Calculated properties

[HSE06+D3] AgAlP2Se6 in C2: volume = 22 Å³/atom
[r2SCAN] Ba3Sn5 in Cmcm: volume = 36 Å³/atom; vs expt.: volume = 34.51 Å³/atom (diffraction)
[HSE06] orthoferrite TbFeO3 (remark: 4f levels left out): calculated band gap = 3.6 eV
[HSE06] LaSb3S6 in P21/m: net moment = 0.0 μB/atom
[r2SCAN] Na5Gd4Si4O16F in I-4, neutral Si vacancy: change of the net moment by a vacancy = 0.00 μB
[an optimally tuned hybrid with spin-orbit coupling] Lu6In5BO18 in Cm: calculated band gap = 3.5 eV
[r2SCAN+rVV10] Hg3In2Te6 in C2: calculated band gap = 0.6 eV; vs expt.: Hg3In2Te6 (defect zincblende, F-43m): band gap = 0.73 eV (single crystal, direct)
[r2SCAN] W31Cd in Fm-3m: energy of formation = 0.1 eV/atom